Simulation summary

According to r²SCAN, ZnB6N6 [Pmm2, orthorhombic] has a formation energy of -1.2 eV per atom.

At the r²SCAN level, RuRe3C2 [Pmn2_1, orthorhombic] shows a bulk elastic modulus of 404 GPa.

At the r²SCAN level, ordered Sc0.5Ga0.5N [Pna2_1, orthorhombic] shows a bulk elastic modulus of 164 GPa.

According to r²SCAN+rVV10, BeZr4Ta2Br12 [P-1] has a computed band gap of 0.5 eV.

At the r²SCAN level, Ga2Pt3GeSi3 [Pcca, orthorhombic] shows a shear modulus μ of 43 GPa and an elastic modulus (E) of 118 GPa.

According to r²SCANh, LiMg5Nb5O17(SO4) [P1] has a net magnetization of 0.0 μB/atom.

At the r²SCAN level, Ni3Hf [P6_3/mmc, hexagonal] shows a density ρ of 11.70 g/cc, an E_compound − E_competing phases of 11 meV atom⁻¹, a cohesive energy (E_coh) of 5.57 eV per atom and a DOS at the Fermi level of 0.27 per eV per atom.

According to r²SCAN, a neutral vacant O site (Va_O) in ScCuO3 [Pnma, orthorhombic] has a total magnetic moment change ΔM upon vacancy formation of 0.00 Bohr magnetons.

According to HSE, Li5Rb27Si32 [P1, triclinic] has a computed band gap of 2.1 eV.

At the r²SCAN+rVV10 level, Ga4Be4SbAs3Te4 [P222_1, orthorhombic] shows a density ρ of 5.24 g/cc, an E_compound − E_competing phases of 33 meV atom⁻¹ and a cohesive energy (E_coh) of 3.48 eV per atom.

According to r²SCAN with the RPA's correction, BaAu5 [P6/mmm] has an average E_f of a set of vacancies after RPA correction of 0.80 eV.

According to LDA, NiP [Pbca, orthorhombic] (compare: mixture) has a DFT-LDA atomic volume of 11.95 Å3/atom and a LDA formation energy of -0.564 eV per atom. Experiment gives it a volume of 12.72 Å³/atom (diffraction).